calcite CaCO3 in R-3c; DFT (r2SCAN); a 5.021 Å; unit-cell edge length c 16.96 Å [expt.: a = 4.99, c = 17.061 Å (diffraction)]
antiperovskite Sc3AlC in Pm-3m, gallium substitutional on aluminum, with 12.5% gallium; DFT (PBEsol); a 4.467 Å; mean distance between the dopant and its 12 nearest neighbours 3.146 Å; ΔV_atom/V_atom -0.301 %